DFT results

Ac1 F1 O1 (space group P4/nmm) / r²SCAN / E_f -4.13 eV atom⁻¹
manganese vanadium selenide Mn₂VSe₃ (space group P6₃/mcm) / r²SCAN / E_f -0.96 eV atom⁻¹
K2NiF4-type Rb₂ZnF₄ / HSEsol / E_f -2.75 eV atom⁻¹
Ag2 Ge1 S3 (space group Cmc2₁) / GGA-PBE / E_f -0.23 eV atom⁻¹ [measured: formation enthalpy -198 kJ/mol (298 K, EMF)]
Li2FeVO4 (space group Cm) / r²SCAN / E_f -2.23 eV atom⁻¹
nickel zirconium tantalum oxide Ni₂Zr₃Ta₂O₁₃ (space group Cm) / GGA-PBE / E_f -2.60 eV atom⁻¹
niobium tin boride Nb₂SnB (space group P6₃/mmc) / r²SCAN / E_f -0.48 eV atom⁻¹
lanthanum gold antimonide La₂Au₇Sb₃ (space group C2/m), without spin polarization / r²SCAN / E_f -0.56 eV atom⁻¹
Ni3AsO6 (space group P1) / r2SCAN+U / E_f -1.26 eV atom⁻¹
O1 Sn2 Te1 (space group P2₁/m) / r2SCAN+rVV10 / E_f -0.74 eV atom⁻¹
gadolinium molybdenum carbide GdMoC₂ (space group Pnma) / DFT-LDA / E_f -0.31 eV atom⁻¹
NaFeTi2O6 (space group Amm2) / r²SCAN / E_f -2.70 eV atom⁻¹
SnSe (space group R3m) / r2SCAN+rVV10 / E_f -0.44 eV atom⁻¹ [measured: SnSe (Pnma): formation enthalpy -94.1 kJ/mol (298 K)]
intermetallic CeNi₄Cd (space group F4̄3m) / r²SCAN / E_f -0.31 eV atom⁻¹
K3 S3 Sb1 (space group R3m) / r²SCAN / E_f -1.11 eV atom⁻¹
Bi2 I1 O4 Y1 (space group P4/mmm) / r2SCAN+rVV10 / E_f -2.15 eV atom⁻¹
yttrium ruthenium aluminum silicide Y₃RuAl₃Si₂ (space group P6̄2m) / r²SCAN / E_f -0.81 eV atom⁻¹
Ge1 Li4 O5 (space group C2/m) / r²SCAN / E_f -1.86 eV atom⁻¹
sodium calcium phosphide NaCaP (space group P6̄2m) / GGA-PBE / E_f -0.81 eV atom⁻¹
Ta₃AlC₂ MAX phase / r²SCAN / E_f -0.64 eV atom⁻¹
Zn3Ga2Te2O12 (space group C2) / r²SCAN / E_f -1.50 eV atom⁻¹
ScZrSiP (space group Cmcm) / r²SCAN / E_f -1.27 eV atom⁻¹
2H-LiNbSe2 (space group P63/mmc) / vdW-DF-cx / E_f -1.13 eV atom⁻¹
Cl1 O4 Rb1 (space group I4₁/amd) / r²SCAN / E_f -0.71 eV atom⁻¹ [measured: Cl1 O4 Rb1 (Pnma): formation enthalpy -437.2 kJ/mol (298.15 K, evaluated thermochemical table)]
Os3Ir2Be3B (space group Amm2) / r²SCAN / E_f -0.28 eV atom⁻¹
manganese boride MnB₄ (space group Pnnm) / GGA-PBE / E_f -0.28 eV atom⁻¹
Cl1 N3 (space group Cmc2₁) / r2SCAN+D4 / E_f 0.73 eV atom⁻¹
intermetallic Sr₃La₂Sn₃ (space group P6₃/mcm) / r²SCAN / E_f -0.78 eV atom⁻¹
niobium vanadium fluoride NbVF₆ (space group I4/m) / GGA-PBE / E_f -2.82 eV atom⁻¹
calcium zinc germanide CaZnGe (space group Pnma) / HSE / E_f -0.54 eV atom⁻¹
inverse trirutile Cr₂WO₆ / r²SCAN / E_f -2.40 eV atom⁻¹
lithium iron molybdenum oxide Li₄Fe₅MoO₁₀ (space group C2) / r2SCAN+U / E_f -1.85 eV atom⁻¹